Q: What does rigid-ion Morse (force field) give for ZnSnO3 (C2/m) (+1.5% uniaxial strain along [001])?
A: The average volume per atom is 12.2 Å^3/atom.

Task: estimate the GGA-PBE result for orthorhombic HgMn₂SSe₂ (Imm2, #44).
Answer: average volume per atom 26.1 Å^3/atom

Q: What does PET-OMat-S (machine-learned potential) give for InFe3O6 (R3) (+1.5% biaxial strain in the (0001) plane)?
A: The average volume per atom is 11.4 Å^3/atom.

Task: estimate the GGA-PBEsol result for Sr3ZnFe2O6 (P4/mmm).
Answer: average volume per atom 13.1 Å^3/atom

Task: estimate the SevenNet-l3i5 (machine-learned potential) result for KTaO2S (P4/mmm) (at 15 GPa).
Answer: average volume per atom 14.7 Å^3/atom

Task: estimate the rigid-ion Morse (force field) result for Sr3ZrSn2O9 (Cmmm) (+1% biaxial strain in the (010) plane).
Answer: average volume per atom 14.0 Å^3/atom

Q: What does PBE+U give for orthorhombic V₂GeO₅ (Cmc2₁, #36)?
A: The average volume per atom is 11.3 Å^3/atom.

When unstrained Sn (I41/amd) is measured, the volume is 27.05 Å³/atom (diffraction).
Task: estimate the GFN1-xTB (tight binding) result for fcc Sn (-1.2% uniaxial deformation along [111]).
Answer: average volume per atom 20.0 Å^3/atom

Q: What does MACE-MPA-0 (machine-learned potential) give for orthorhombic NaLaTi₂O₆ (Cmmm, #65)?
A: The average volume per atom is 11.9 Å^3/atom.

Q: What does GFN1-xTB (tight binding) give for orthorhombic CoNi₄Si₁₀ (Immm, #71) (-1.2% isotropic strain within the (001) plane)?
A: The average volume per atom is 14.5 Å^3/atom.

Task: estimate the LDA result for SeS2 (C2).
Answer: average volume per atom 21.2 Å^3/atom

Q: What does SevenNet-0 (machine-learned potential) give for trigonal GaIn₅N₆ (P3m1, #156) (+1.2% uniaxial deformation along [0001])?
A: The average volume per atom is 15.4 Å^3/atom.

Q: What does PET-MAD-S 1.6 (machine-learned potential) give for rhombohedral CuTlO₂ (R3̄m, #166)?
A: The average volume per atom is 15.3 Å^3/atom.

Q: What does PET-OMat-S (machine-learned potential) give for LiDyPd4 (F-43m) (-1.5% biaxial strain in the (001) plane)?
A: The average volume per atom is 17.7 Å^3/atom.

Task: estimate the GGA-PBE result for tetragonal ZrCd₂ (I4/mmm, #139) (+3% isotropic strain within the (001) plane).
Answer: average volume per atom 22.0 Å^3/atom

Task: estimate the GGA-PBEsol result for hexagonal La₅Sb₃ (P6₃/mcm, #193).
Answer: average volume per atom 31.6 Å^3/atom

Q: What does SevenNet-0 (machine-learned potential) give for orthorhombic MnCoNi₂ (Pmmm, #47) (-2.4% isotropic strain within the (001) plane) (remark: not the ground state)?
A: The average volume per atom is 10.8 Å^3/atom.

Task: estimate the LDA result for InSb2AlN4 (P-4m2).
Answer: average volume per atom 15.3 Å^3/atom

In experiments on ZrO2 (Pca21), the volume is 11.28 Å³/atom (diffraction).
Q: What does GGA-PBEsol give for ferroelectric orthorhombic ZrO₂?
A: The average volume per atom is 11.2 Å^3/atom.

Q: What does GGA-PBE give for monoclinic TaMo₇ (P2/m, #10)?
A: The average volume per atom is 16.0 Å^3/atom.

Q: What does GGA-PBE give for orthorhombic K₅PS₄Cl₂ (Amm2, #38)?
A: The average volume per atom is 32.1 Å^3/atom.

Experiment gives unstrained CuGaO2 (R-3m) a volume of 11.32 Å³/atom (diffraction).
Task: estimate the GGA-PBEsol result for rhombohedral CuGaO₂ (R3m, #160) (+0.5% uniaxial deformation along [11̄00]).
Answer: average volume per atom 11.9 Å^3/atom

Q: What does RPBE give for tetragonal Y₂O₂Te (I4/mmm, #139)?
A: The average volume per atom is 19.9 Å^3/atom.

Task: estimate the r²SCAN result for hexagonal ThCu₂H₂ (P6/mmm, #191).
Answer: average volume per atom 12.3 Å^3/atom

Q: What does PBE+U give for monoclinic K₂V₈O₁₇ (C2/m, #12)?
A: The average volume per atom is 13.3 Å^3/atom.

Q: What does MACE-MPA-0 (machine-learned potential) give for orthorhombic TiMoSi₂ (Pmm2, #25) (remark: doubtful: it relaxed to a cell whose proportions differ from the given one's by over 8%)?
A: The average volume per atom is 14.3 Å^3/atom.

Q: What does PET-MAD-S 1.6 (machine-learned potential) give for orthorhombic ScNbSi₂ (Pmn2₁, #31) (+2.4% isotropic strain within the (010) plane)?
A: The average volume per atom is 16.9 Å^3/atom.

Q: What does GGA-PBE give for tetragonal ordered SnS₀.₅Se₀.₅ (P4/mmm, #123) (-0.8% uniaxial deformation along [100])?
A: The average volume per atom is 26.3 Å^3/atom.

Task: estimate the GGA-PBE result for rhombohedral Cs₄NiAu₆Ge₂ (R3̄m, #166).
Answer: average volume per atom 28.9 Å^3/atom

Task: estimate the GGA-PBEsol result for orthorhombic ordered PtGe₀.₅Si₀.₅ (Pmn2₁, #31) (+1.5% uniaxial deformation along [010]).
Answer: average volume per atom 15.6 Å^3/atom

Task: estimate the MACE-MPA-0 (machine-learned potential) result for GaAlAsSb (P3m1).
Answer: average volume per atom 26.4 Å^3/atom

Task: estimate the r²SCAN result for tetragonal Ca₂TiRuO₆ (P4/mmm, #123) (remark: doubtful).
Answer: average volume per atom 11.6 Å^3/atom